DFT results

With LDA, we obtain for trigonal Hf3SnSe8 in P-3m1, No. 164 an electronic density of states near the Fermi level (within about 0.4 eV) of 0.222 states/eV per atom and an enthalpy of mixing ΔH_mix from the P-3m1 end members SnSe2 and HfSe2 of 46.93 meV atom⁻¹.
With HISS, we obtain for trigonal ZrTiMoN3 in P312, No. 149 an electronic density of states near the Fermi level (within about 0.4 eV) of 0.268 states/eV per atom.
Calculations on orthorhombic ZnSn5 in Cmmm, No. 65 with GGA-PBEsol yield a volumetric mass density of 7.403 g cm⁻³, a mean nearest-neighbour (NN) spacing of 3.042 Å, a unit-cell parameter a of 5.233 Å, a length of lattice vector b of 14.46 Å, a unit-cell parameter c of 3.905 Å and an average distance from the Zn site to its 12 nearest neighbors of 3.265 Å.
Calculations on orthorhombic BaLa2Zn2 in Cmmm, No. 65 with HSE06 yield a lowest zone-centre optic mode frequency (negative when imaginary) of 16.38 cm-1.
Calculations on MgGa2SiO6 in I4/m with r²SCAN (remark: doubtful) yield an orientationally averaged electronic relative permittivity εr,∞ of 4.864 and a long-wavelength refractive index n∞ averaged over polarisation directions of 2.205.
Calculations on tetragonal Y3Au2In in P4/mmm, No. 123 with r²SCAN yield a lowest zone-centre optic mode frequency (negative when imaginary) of 43.25 cm-1.
Calculations on trigonal TiMo3S6Te2 in P3m1, No. 156 with rVV10 yield a bulk modulus B of 50 GPa.
Calculations on rhombohedral B6Si in R-3m, No. 166 with rSCAN (remark: doubtful: it includes the strain energy of another functional's geometry) yield a ΔHf of 0.0 eV/atom. As measured, B6Si (phase not stated) has a formation enthalpy of -122 kJ/mol.
Calculations on rhombohedral AlBAs2 in R3m, No. 160 (uniaxial [1-100] strain of -3%, laterally clamped) with GGA-PBEsol (remark: doubtful: the smearing may have much effect on the result; without LO-TO splitting) yield a highest Γ-point phonon frequency of 639 cm-1.
With HSE06, we obtain for orthorhombic NaLiCu2S2 in Imm2, No. 44 a theoretical bandgap of 1.7 eV.
With LDA, we obtain for cubic ScAgCd2 in Fm-3m, No. 225 a bulk modulus B of 99 GPa.
With GGA-PBEsol, we obtain for monoclinic Mg2ZnC3N6 in C2/m, No. 12 (under an applied pressure of 4 GPa) a low-frequency dielectric constant of 10.
Calculations on tetragonal Ni2Cu2Al in I4/mmm, No. 139 (-2% biaxial strain parallel to (001)) with GGA-PBEsol yield a volume of 11 Å³/atom.
Calculations on cubic TiCu2Al in Fm-3m, No. 225 (uniaxial strain ε = -3% along [110]) with PET-OMat-S (machine-learned potential) yield a lowest zone-centre optic mode frequency (negative when imaginary) of 138.4 cm-1.
Calculations on SrPdZn4 in P-6m2 with PET-OMat-S (machine-learned potential) yield a bulk modulus B of 65 GPa.
Calculations on WMoSe4 in Cm (at 4 GPa) with HSE06+D3 yield a volume of 19 Å³/atom.
Calculations on hexagonal ScHfSnN in P-6m2, No. 187 with rSCAN yield a volume of 17 Å³/atom.
With TPSSh, we obtain for CuPt-ordered Ga2PAs a theoretical lowest direct bandgap of 1.753 eV. When GaP0.5As0.5 (alloy, F-43m) is measured, the smallest direct gap is 2.04 eV (polycrystal, 1e+17 carriers per cm³, 300 K, electroreflectance).
Calculations on monoclinic HgSb2Te2Cl2 in C2/m, No. 12 with GGA-PBEsol yield a Debye temperature derived from elastic moduli of 117.5 K.
Calculations on orthorhombic MgCdZn2O4 in Pmm2, No. 25 with vdW-DF2 yield a volume of 14 Å³/atom.
With HSE06, we obtain for monoclinic InGaS2 in P21/m, No. 11 a lowest zone-centre optic mode frequency (negative when imaginary) of 37.02 cm-1.
Calculations on CsAg2Br3 in Immm with WC (remark: without LO-TO splitting) yield a highest Γ-point phonon frequency of 157 cm-1.
Calculations on tetragonal YMoGe in P4/nmm, No. 129 with GGA-PBEsol (remark: without LO-TO splitting) yield a highest Γ-point phonon frequency of 254 cm-1.
Calculations on tetragonal Ta3In in P4/mmm, No. 123 (+1.2% biaxial strain parallel to (100)) with PET-MAD-S 1.6 (machine-learned potential) (remark: without LO-TO splitting) yield a highest Γ-point phonon frequency of 165 cm-1.
Calculations on tetragonal WGe2 in I4/mmm, No. 139 (-2% biaxial strain parallel to (001)) with r²SCAN (remark: without LO-TO splitting) yield a highest Γ-point phonon frequency of 271 cm-1.
With r²SCAN, we obtain for cubic ZrRhCo4 in F-43m, No. 216 a volumetric mass density of 9.214 g cm⁻³, a mean nearest-neighbour (NN) spacing of 2.529 Å, a unit-cell parameter a of 6.767 Å and an average distance from the Zr site to its 16 nearest neighbors of 2.837 Å.
With r²SCAN, we obtain for trigonal Ge2SnS2Se in P3m1, No. 156 (remark: doubtful: it relaxed to a cell whose proportions differ from the given one's by over 8%) an elastic tensor component C13 of 24.36 GPa, an elastic tensor component C33 of 17.20 GPa, an elastic tensor component C44 of 25.75 GPa, a Voigt-Reuss-Hill Poisson ratio ν_VRH of 0.243, a vL (polycrystal) of 3.194 km/s and a transverse elastic wave velocity in the polycrystal of 1.861 km/s.
With GGA-PBEsol, we obtain for tetragonal Fe2SnGe in P4/mmm, No. 123 (remark: without LO-TO splitting) a highest Γ-point phonon frequency of 293 cm-1.
Calculations on hcp V in P63/mmc, No. 194 with GAM yield a volume of 14 Å³/atom. Experimentally, V (Im-3m) has a volume of 13.94 Å³/atom (diffraction).
With GGA-PBEsol, we obtain for orthorhombic Pt5RuGe2Si in Amm2, No. 38 a volumetric mass density of 15.48 g cm⁻³, a mean nearest-neighbour (NN) spacing of 2.457 Å, a unit-cell parameter a of 3.675 Å, a length of lattice vector b of 10.40 Å, a unit-cell parameter c of 7.015 Å and an average distance from the Ru site to its 11 nearest neighbors of 2.764 Å.
Calculations on orthorhombic NiSbSe in Pmn21, No. 31 with r2SCAN-L yield an electronic density of states near the Fermi level (within about 0.2 eV) of 0.589 states/eV per atom.
Calculations on orthorhombic Pd5Ag3 in Cmmm, No. 65 with HSE06 yield a theoretical bandgap of 0.0 eV.